Simulation summary

At the rev-vdW-DF2 level, K2LiGaF6 in Fm-3m shows a formation energy per atom of -2.94 eV atom⁻¹.
According to LAK, Nb2CuSn in P4/mmm has an electronic density of states near the Fermi level (within about 0.2 eV) of 0.428 states/eV per atom.
According to HSE06 hybrid DFT, SnSi5 in I-4m2 (+1.2% uniaxial deformation along [110]) has a theoretical band-gap energy of 0.85 eV.
At the DFT-LDA level, PNS in I212121 shows a softest optical mode frequency at q = 0 (negative if unstable) of 98.11 cm⁻¹, an orientationally averaged electronic relative permittivity ε_r,∞ of 5.388 and a direction-averaged n(0) of 2.321.
According to SevenNet-0 (machine-learned potential), Nb4Ni4SiGe3 in I4mm (+0.75% uniaxial deformation along [110]) has a softest optical mode frequency at q = 0 (negative if unstable) of 55.46 cm⁻¹.
At the HISS+SOC level, K4H3Br in Pmmm shows a theoretical band-gap energy of 4.94 eV.
At the r2SCAN meta-GGA level, BiSbIn2O6 in Pmn21 (under uniaxial strain of +2% in the [001] direction, other dimensions fixed) shows a strain energy per atom of 3.266 meV per atom and a σ_uniaxial (tensile > 0) of 3.768 GPa.
At the HSE06 hybrid DFT level, Au2Cu3 in I4/mmm shows a softest optical mode frequency at q = 0 (negative if unstable) of 78.36 cm⁻¹.
At the HSE06 hybrid DFT level, NaLiAg2HfS4 in P-42m shows a theoretical minimum direct energy gap of 3.679 eV.
According to r2SCAN+D3(BJ), AuGaTe2 in P1 (+0.5% biaxial strain in the (001) plane) has a theoretical minimum direct energy gap of 0.983 eV.
At the GGA-PBEsol level, Ag4Li2InGa in P4/mmm shows an electronic density of states near the Fermi level (within about 0.2 eV) of 0.278 states/eV per atom, a Voigt–Reuss–Hill shear modulus of 28.38 GPa, a modulus of elasticity (Hill average) of 76.04 GPa, a VRH Poisson's ratio of 0.340, a longitudinal acoustic velocity (polycrystalline average) of 3.809 km/s and a polycrystalline shear wave velocity of 1.877 km/s.
According to EAM (force field), FeCoAl2 in Fm-3m (at 5 GPa) has an atomic volume of 12.7 Å³ per atom.
According to r2SCAN+SOC, AgAlSe2 in P-4m2 ((001) biaxial strain, ε = +1.5%) has a theoretical band-gap energy of 1.16 eV. As measured, unstrained AgAlSe2 (chalcopyrite, I-42d) has a band gap of 2.55 eV.
According to DD-r2SCANH, chalcopyrite MgSiP2 in I-42d (-2.25% uniaxial strain along [001]) has a theoretical band-gap energy of 2.02 eV. Measurements on unstrained MgSiP2 (I-42d) find a band gap of 2.2 eV.
At the r2SCAN meta-GGA level, HfCuGa2 in P4/mmm (cell parameters taken from TaCuGa2) shows a phonon-limited basal-plane resistivity at 300 K of 12.64 μΩ cm, a phonon-limited electrical resistivity ρ_c at 300 K of 8.817 μΩ cm, a total EPC strength λ of 0.267 and a mean free path of electrons at 300 K of 13.71 nm.
At the HSE06 hybrid DFT level, ScIr2In in Fm-3m shows a theoretical band-gap energy of 0.00 eV.